DFT results

We ran PBEsol on T2-MgAl2C2 (P-3m1) (-0.8% biaxial strain in the (11-20) plane) and found that its strain normal to the (11-20) plane is 0.339 %.

We ran LDA on half-Heusler MgPtSb and found that its volume is 20.0 Å³ per atom.

When rock-salt CaSe (Fm-3m) (-1.2% biaxial strain in the (001) plane) is calculated with SevenNet-0 (machine-learned potential), the energy relative to the unstrained cell is 2.424 meV/atom and the mean in-plane stress, positive in tension is -1.261 GPa.

When O3-NaScO2 is calculated with PBEsol (remark: without LO-TO splitting), the highest zone-center phonon frequency is 529 cm⁻¹.

We ran PBEsol on LaPb3Te4 (Pm-3m) and found that its bulk modulus is 46 GPa.

When AlIn3P4 (P-43m) is calculated with PBEsol, the mean lattice thermal conductivity at 300 K is 34.46 W/(m K) and the mean lattice thermal conductivity at 300 K with a single isotope of each element is 34.69 W/(m K).

We ran r2SCAN on HgBe2P2 (P-3m1) and found that its volume is 15.6 Å³ per atom.

When GaAlP2 (P-4m2) (-2% biaxial strain in the (001) plane) is calculated with PBEsol, the mean electron effective mass is 0.43 electron masses.

When AlNbC2 (R-3m) is calculated with PW91, the volume is 10.7 Å³ per atom.

When rock-salt SrS (Fm-3m) (+2.4% biaxial strain in the (001) plane) is calculated with PBEsol, the bulk modulus is 44 GPa. In experiments on unstrained SrS (Fm-3m), the bulk modulus is 58 GPa.

When tetragonal PtS (at 6 GPa) is calculated with GW (G₀W₀@PBE), the calculated band gap is 1.10 eV. In experiments on PtS (P42/mmc) at ambient pressure, the band gap is 1.4 eV (powder, diffuse reflectance).

We ran PBEsol on zinc-blende AlP (F-43m) and found that its shear modulus (Hill average) is 46.02 GPa, its Young's modulus (Hill average) is 117.3 GPa, its elastic constant C11 is 127.9 GPa, its elastic constant C12 is 66.07 GPa and its elastic constant C44 is 60.06 GPa.

We ran HSE06 on B3N2As (I-4m2) (-2% uniaxial strain along [100]) and found that its calculated smallest direct gap is 1.566 eV.

When Al3P2As (Imm2) is calculated with PBEsol, the longitudinal speed of sound in a polycrystal is 7.026 km/s, the transverse speed of sound in a polycrystal is 3.923 km/s and the elastic Debye temperature is 469.4 K.

When vacancy-ordered double perovskite Cs2TeCl6 (Fm-3m) is calculated with PBEsol, the volume is 31.6 Å³ per atom. When it is measured, the volume is 31.65 Å³/atom (diffraction).

When RuB2-type OsB2 is calculated with PBEsol, the electron-phonon coupling constant λ is 0.465 and the electrons' mean free path at 300 K is 6.718 nm. In experiments on it, the electron–phonon coupling constant is 0.41 (orthorhombic, ceramic, by McMillan's formula, heat capacity and Tc).

When Ge5Si (P3m1) (+0.75% biaxial strain in the (11-20) plane) is calculated with optB88-vdW (remark: doubtful: the gap is so narrow that the bands may be crossed or inverted), the calculated smallest direct gap is 0.056 eV.

When B1 SrTe is calculated with rSCAN, the calculated band gap is 2.00 eV. In experiments on it, the smallest direct gap is 3.6 eV (optical spectroscopy).

When layered α-LiAlO2 is calculated with PBEsol (remark: without LO-TO splitting), the highest zone-center phonon frequency is 714 cm⁻¹.

We ran PBEsol on In (Cmce) (remark: without LO-TO splitting) and found that its highest zone-center phonon frequency is 159 cm⁻¹.

We ran PW91 on beta-LiAl (Fd-3m) (-1.5% uniaxial strain along [111]) and found that its density of states within about 0.2 eV of the Fermi level is 0.169 states/eV per atom, its mean Fermi velocity is 5.497 10⁵ m/s, its Drude plasma energy (mean over directions) is 2.858 eV, its Drude plasma energy (along c) is 2.462 eV, its resistivity times mean free path, ρλ (mean over directions) is 35.80 10⁻¹⁶ Ω m² and its resistivity times mean free path, ρλ (in the basal plane) is 31.68 10⁻¹⁶ Ω m².

When ScAlAs2 (P-4m2) is calculated with r2SCAN, the lowest optical phonon at the zone centre (negative if imaginary) is 78.81 cm⁻¹.

We ran PET-OMAD-S (machine-learned potential) on Sc3BTl (Pm-3m) and found that its bulk modulus is 74 GPa.

When B2 MgAg (+3% biaxial strain in the (001) plane) is calculated with PBE+D3(BJ), the resistivity times mean free path, ρλ (in the basal plane) is 9.079 10⁻¹⁶ Ω m², the resistivity times mean free path, ρλ (along c) is 9.043 10⁻¹⁶ Ω m² and the energy relative to the unstrained cell is 7.732 meV/atom.